First-principles data

Compound	Symmetry	System	Functional	Remark	Result	lab value
YRh3O6	P212121	-	r2SCAN	-	bulk elastic modulus 207 GPa	-
NbVC2	R-3m	(10-14) surface	r2SCAN	on (10−14), with the saddle 0.06 eV below the gas	DFT-r2SCAN reaction barrier for H₂O dissociation starting from the free molecule and clean surface 0.00 eV	-
Sr₁₆ThHf₁₅O₄₈	P1̄	-	r²SCAN0	-	magnetization M 0.00 μB/atom	-
Pt₄BeZn₃	P4/mmm	-	r2SCAN	-	modulus of rigidity (G) 79 GPa; Young modulus 210 GPa	-
Y₂AlCr₂F₁₅	Pba2	-	HSE06	-	theoretical minimum direct energy gap 5.22 eV	-
ordered BaGe₂.₅Si₁.₅O₉	P6̄	-	HSE06	-	theoretical bandgap energy 5.35 eV	-
BeGa₂O₄	R3̄	-	r²SCAN+rVV10	-	conduction-band density of states effective mass 0.38 m0; DOS effective mass md* for holes 10.53 m0; smallest splitting between the lowest and next conduction bands near the conduction band minimum 2.49 eV; smallest principal value of the conduction-band effective mass tensor 0.37 m0; heaviest principal electron mass 0.39 m0; energy of the lowest opposite-spin conduction state above the conduction band minimum 0.00 eV	-
Ag₂Ta₃S₆	P6₃/mmc	-	r2SCAN	-	magnetization M 0.00 μB/atom	-
Ca2ZnN2	I4/mmm	-	r²SCAN+rVV10	-	E_f -0.91 eV atom⁻¹	formation enthalpy -379 kJ/mol, or -0.785 eV/atom (298 K, calorimetry)
ScTi₅NbN₇	R3̄m	-	PBEsol	-	magnetization M 0.00 μB/atom	-
Cu16Al16GeTe16S15	P1	-	B3LYP	-	theoretical bandgap energy 1.41 eV	-
Ti₂Si₃S	Cmcm	-	r2SCAN	-	density 4.03 g/cm3; signed distance to the hull of all other phases (positive above) 32 meV atom⁻¹; E_coh 5.18 eV atom⁻¹; DOS at the Fermi level 0.20 per eV per atom	-